Simulation summary

DD-r2SCANH predicts that ZnCaO₂ [R3̄m] has a calculated min. direct gap of 5.540 eV.
M05-2X gives alpha-silver gallium oxide a calculated min. direct gap of 7.339 eV. In experiments on AgGaO2 (β, cristobalite structure, Pna21), the band gap is 2.18 eV.
HSE06 gives wolframite-type scandium tantalate [P2/c] (-1% [100] uniaxial strain) a calculated min. direct gap of 5.792 eV.
rVV10 predicts that hexagonal gallium(II) sulfide (under +3.38% shear between [11̄00] and [112̄0]) has a calculated min. direct gap of 1.064 eV. Experimentally, unstrained GaS (P63/mmc) has a smallest direct gap of 2.92 eV (modulated reflectance at room temperature).